Calculated properties

According to AM05, EuB<sub>6</sub> (space group Pm-3m) has a c<sub>33</sub> of 453 GPa, a c<sub>44</sub> of 61.5 GPa and a c<sub>66</sub> of 61.5 GPa. Measurements on it find a C44 of 60 GPa (single crystal, 200 K, ultrasonic).
According to vdW-DF-cx, chalcopyrite GaCuTe<sub>2</sub> has a bulk modulus B<sub>0</sub> of 54 GPa. In the lab, GaCuTe2 (I-42d) shows a bulk modulus of 51.5 GPa (from speeds of sound).
According to revTPSS, orthorhombic GaLaO<sub>3</sub> (space group Pnma) has a formation enthalpy of -2.8 eV/atom.
At the revTPSS level, Al<sub>2</sub>ZnO<sub>4</sub> spinel (space group Fd-3m) shows a bulk modulus B<sub>0</sub> of 200 GPa. Measurements on it find a bulk modulus of 204 GPa (spinel, powder, 298 K, isothermal, 3rd-order Birch-Murnaghan fit, K' free, high-pressure X-ray diffraction).
According to PBE+U, W<sub>2</sub>Na<sub>2</sub>O<sub>7</sub> (space group Cmce) has a cell parameter a of 7.298 Å, a b lattice parameter of 12.124 Å and a lattice parameter c of 15.084 Å. Experimentally, it has a = 7.216, b = 11.899, c = 14.716 Å (diffraction, on the paper's own axes).
According to HSE06, corrected for spin-orbit coupling, BSb (space group F-43m) has a formation enthalpy of 0.3 eV/atom.
At the DFT-r2SCAN level, orthorhombic BaI<sub>2</sub> shows a volume per atom of 44 A^3/atom. In the lab, BaI2 (Pnma) shows a volume of 42.18 Å³/atom (diffraction).
According to PBE+D3, hcp Zn (space group P63/mmc) has a bulk modulus B<sub>0</sub> of 84 GPa. Experiment gives it a bulk modulus of 59.8 GPa (300 K).